DFT results

Ba2 Ge1 Te4 in P21/m, #11 by r2SCAN meta-GGA => hole effective mass (harmonic mean over directions) 0.359 m_0
PdCu in R-3m by GGA-PBEsol => average DOS within approximately ±0.4 eV of the Fermi level 0.575 states/eV per atom, VRH shear modulus G 70.81 GPa, Young's modulus (Voigt–Reuss–Hill average) 188.4 GPa, frequency of the highest optical mode at Γ in the computed cell 254.1 cm^-1, relative energy E_rel vs. the CsCl-type polymorph 25.18 meV/atom, Hill-averaged Poisson ratio 0.331
Ga2 Ir1 in Immm, #71, on the lattice of IrAl2 by r2SCAN meta-GGA => average nearest-neighbor distance ⟨dNN⟩ 2.622 Å, Ga-site bond length averaged over the 12 nearest neighbours 2.716 Å
As1 Ba1 Pt2 in I-42d, #122, at 1.5 GPa by HISS => calculated electronic band gap 0.00 eV
Ag4 Au1 In1 in Pm, #6 by PET-OMat-S (machine-learned potential) => volume per atom 18.7 Å^3/atom
Al1 In1 Zr2 in P4/mmm, #123 by PET-MAD-S 1.6 (machine-learned potential) (remark: without LO-TO splitting) => highest phonon wavenumber at q = 0 (without LO–TO splitting) 308 cm^-1
Pd1 Sb1 Zr6 in Pm-3, #200 by HSE06 hybrid DFT (remark: doubtful: it includes the strain energy of another functional's geometry) => formation energy from the elements -0.42 eV/atom
Cu3 Mg2 Ni1 in P-3m1, #164 by MS2 => average DOS within approximately ±0.2 eV of the Fermi level 0.532 states/eV per atom
Ag9 Cu1 in P4/mmm, #123 by r2SCAN+SOC => volume per atom 16.7 Å^3/atom
Ag1 Pt1 W1 in P4/nmm, #129 by optB88-vdW (remark: without LO-TO splitting) => highest phonon wavenumber at q = 0 (without LO–TO splitting) 211 cm^-1
Ag1 O4 Ta1 Tl2 in Cm, #8 by HSE06 hybrid DFT => calculated direct band gap 3.537 eV
HgGeS in P3m1, +2.4% biaxial strain in the (0001) plane by DFT-LDA (remark: doubtful: it relaxed to a cell whose proportions differ from the given one's by over 8%; without LO-TO splitting) => highest phonon wavenumber at q = 0 (without LO–TO splitting) 321 cm^-1
Hg4 S3 Se1 in I4/mmm, #139 by MS-PBEl => average DOS within approximately ±0.2 eV of the Fermi level 0.470 states/eV per atom
La3As2Se in Immm by LAK => average DOS within approximately ±0.2 eV of the Fermi level 0.300 states/eV per atom
Hf2Co in I4/mcm by PET-OMat-S (machine-learned potential) => minimum optical phonon frequency ω_min at the Γ point (imaginary modes negative) 77.67 cm^-1
Cd1 O1 Se1 Sr1 in P63mc, #186 by GGA-PBEsol => volume per atom 22.5 Å^3/atom
NbZnI4 in C2/m by HISS => average DOS within approximately ±0.2 eV of the Fermi level 0.274 states/eV per atom
Co2 Hf1 Zn1 Zr1 in Imm2, #44, +2.25% uniaxial strain along [010] by HSE06 hybrid DFT => calculated electronic band gap 0.00 eV
Al2 Au1 Ni1 in P3m1, #156 by EAM (force field) (remark: doubtful: it relaxed to a cell whose proportions differ from the given one's by over 8%) => stiffness matrix element C44 21.94 GPa, Hill-averaged Poisson ratio 0.374, vL (polycrystal) 4.168 km s⁻¹, isotropic aggregate VS 1.871 km s⁻¹, Debye temperature from elastic constants 251.1 K
HfAuAl in P-6m2 by rev-vdW-DF2 => calculated electronic band gap 0.00 eV
Bi1 K3 O9 Ta2 in P-3m1, #164 by r2SCAN meta-GGA => volume per atom 13.2 Å^3/atom
ScZrRuPt in F-43m, +1% biaxial strain in the (001) plane by PET-OMat-S (machine-learned potential) (remark: without LO-TO splitting) => highest phonon wavenumber at q = 0 (without LO–TO splitting) 245 cm^-1
B2 ScZn by GGA-PBEsol => formation energy from the elements -0.39 eV/atom [measured: formation enthalpy -83 kJ/mol, or -0.4301 eV/atom (298 K, high-temperature direct synthesis calorimetry)]
Al1 Ga1 Ni2 in Fm-3m, #225 by RPA@r2SCAN => formation energy from the elements -0.48 eV/atom